DFT results

We ran DFT-PBEsol on rutile TiO2 (P42/mnm) and found that its calculated band gap is 1.80 eV. Measurements on it find a band gap of 3.0 eV (rutile, bulk).

We ran GW (G₀W₀@PBEsol) on HfZr3O8 (P-4m2) (+0.75% biaxial strain in the (100) plane) and found that its calculated band gap is 5.76 eV.

We ran HSE06@PBE on Zn3SSe2 (Cmc21) (-4.5% biaxial strain in the (100) plane) and found that its calculated band gap is 2.80 eV.

We ran DFT-HSE06 on trigonal Hg2SSe (P3m1) (+2.4% biaxial strain in (0001), no Poisson relaxation) and found that its calculated band gap is 0.00 eV.

We ran HSE06@PBE on rhombohedral aluminum(III) oxide (R3m) (+1.5% biaxial strain in (0001), no Poisson relaxation) and found that its calculated band gap is 5.71 eV. Experimentally, unstrained Al2O3 (phase not stated) has a band gap of 8.7 eV (approximate value).

We ran GW (G₀W₀@PBE) on CuAu-ordered Ga2AsP (P-4m2) and found that its calculated band gap is 1.30 eV. Measurements on Ga2AsP (alloy, F-43m) find a band gap of 2.0 eV (300 K).

When trigonal AlYBN3 (P3m1) (fixed InAlBN3 cell) is calculated with DFT (LDA), the calculated band gap is 1.79 eV.

When trigonal AlGaInAs3 (P3m1) (+3.6% shear, axes [0001] and [11-20]) is calculated with HSE06@PBE, the calculated band gap is 0.85 eV.